According to GFN1-xTB (tight binding), Al4PAs3 (Amm2, orthorhombic) has a G_H of 30.40 GPa, an E_VRH of 79.46 GPa, a ν_H of 0.307, a calculated Vickers hardness (empirical relation) of 4.590 GPa, a longitudinal sound velocity v_l (polycrystalline) of 5.580 km/s and an isotropic aggregate V_S of 2.945 km/s. According to PBE+U, europium copper arsenide (Eu2Cu3As4) (Ibam, orthorhombic) has a volume of 20.3 Å³/atom. According to PET-OMat-S (machine-learned potential), Fe2Mo (P63/mmc) (+3% biaxial strain in the (10-10) plane, other dimensions held) has a strain energy of 28.92 meV atom⁻¹ and an average in-plane stress (tensile positive) of 12.88 GPa. At the DFT (r2SCAN) level, L12 Pt3Sn (Pm-3m, cubic) (at 5 GPa) shows a volume of 16.0 Å³/atom. In the lab, Pt3Sn (Pm-3m) at ambient pressure shows a volume of 16.00 Å³/atom (diffraction).